We ran HSE06+D3 on tetragonal PbO and found that its mean atomic volume is 19.1 Å3/atom. Experimentally, it has a volume of 19.88 Å³/atom (300 K, diffraction).

We ran r2SCAN+rVV10 on rock-salt MgS and found that its mean atomic volume is 17.5 Å3/atom. In experiments on it, the volume is 17.61 Å³/atom (diffraction).

We ran r2SCAN+rVV10 on I1 La1 O3 Sn2 (space group Pmma) and found that its mean atomic volume is 20.5 Å3/atom.

We ran HSE06+D3 on Bi2 K1 Li1 O6 (space group R3) and found that its mean atomic volume is 12.9 Å3/atom.

When Ca1 Ni1 O3 (space group R-3) is calculated with r2SCAN+U, the mean atomic volume is 11.2 Å3/atom.

When Au2 Na1 (space group Fd-3m) is calculated with GGA-PBEsol, the mean atomic volume is 19.8 Å3/atom. Experimentally, it has a volume of 20.16 Å³/atom (diffraction).

When rock-salt SnAs (space group Fm-3m) is calculated with r²SCAN, the mean atomic volume is 23.8 Å3/atom.

When In1 La4 Te3 (space group Pm-3m) is calculated with r2SCAN+rVV10, the mean atomic volume is 34.1 Å3/atom.

When Pd1 S2 (space group Pnnm) is calculated with r²SCAN, the mean atomic volume is 17.8 Å3/atom. In experiments on Pd1 S2 (Pbca), the volume is 18.99 Å³/atom (diffraction).

We ran r2SCAN+rVV10 on Br1 Cl1 Nb2 O4 (space group P-1) and found that its mean atomic volume is 16.7 Å3/atom.

When Cu1 F4 Ni1 (space group Cmmm) is calculated with r²SCAN, the mean atomic volume is 11.4 Å3/atom.

When Ca2H2S3 (space group P-3m1) is calculated with r²SCAN, the mean atomic volume is 20.7 Å3/atom.

When Al2 Ba1 (space group Fd-3m) is calculated with GGA-PBE, the mean atomic volume is 25.6 Å3/atom.

When Ga1 In1 S3 (space group Cmc21) is calculated with HSE06+D3, the mean atomic volume is 21.5 Å3/atom.

When Cu1 La1 Pb1 S3 (space group Pnma) is calculated with r2SCAN+rVV10, the mean atomic volume is 21.9 Å3/atom.

When Li1 S4 Ti2 (space group P3m1) is calculated with r2SCAN+rVV10, the mean atomic volume is 17.4 Å3/atom.

We ran r²SCAN on Al4 As4 Ge1 O18 (space group Cmm2) and found that its mean atomic volume is 9.0 Å3/atom.

When F6 K2 Pb1 (space group P-3m1) is calculated with r2SCAN+rVV10, the mean atomic volume is 15.4 Å3/atom.

When Ga3 Ho1 Ru1 (space group Pm-3m) is calculated with r²SCAN, the mean atomic volume is 17.2 Å3/atom.

When C4 Mg2 N2 Zr5 (space group P-3m1) is calculated with r²SCAN, the mean atomic volume is 13.7 Å3/atom.

We ran r2SCAN+rVV10 on Ba3 Bi1 N1 (space group Pm-3m) and found that its mean atomic volume is 33.5 Å3/atom.

When C1 Mo2 N2 Ti1 (space group P63/mmc) is calculated with r²SCAN, the mean atomic volume is 10.0 Å3/atom.

We ran r²SCAN on La1 Sb3 Sn1 Ti3 (space group Fmmm) and found that its mean atomic volume is 23.1 Å3/atom.

When Co2 Ni2 Sn1 Y4 (space group Immm) is calculated with r²SCAN, the mean atomic volume is 20.6 Å3/atom.

We ran r2SCAN+rVV10 on Cu1 I1 (space group P42/mnm) and found that its mean atomic volume is 27.1 Å3/atom. Experimentally, Cu1 I1 (F-43m) has a volume of 29.08 Å³/atom (diffraction).

When Ir1 Ru3 Zr2 (space group P63/mmc) is calculated with r²SCAN, the mean atomic volume is 16.4 Å3/atom.

We ran r2SCAN+rVV10 on Ge1 H1 K1 Si1 (space group P3m1) and found that its mean atomic volume is 20.2 Å3/atom.

When Cu1 Sb3 Zr2 (space group P-4m2) is calculated with r2SCAN+rVV10, the mean atomic volume is 21.9 Å3/atom. In experiments on it, the volume is 22.51 Å³/atom (diffraction).

We ran r2SCAN+rVV10 on Cd(OH)2·H2O (space group P21/m) and found that its mean atomic volume is 8.7 Å3/atom.

We ran r2SCAN+rVV10 on LiNbTe2 (space group P63/mmc) and found that its mean atomic volume is 22.6 Å3/atom.

We ran r2SCAN+rVV10 on Al1 P4 Si3 Tl1 (space group Cm) and found that its mean atomic volume is 21.3 Å3/atom.

We ran r²SCAN on Na3ErCl6 (space group C2/m) and found that its mean atomic volume is 26.3 Å3/atom. When Na3ErCl6 (P21/c) is measured, the volume is 25.21 Å³/atom (diffraction).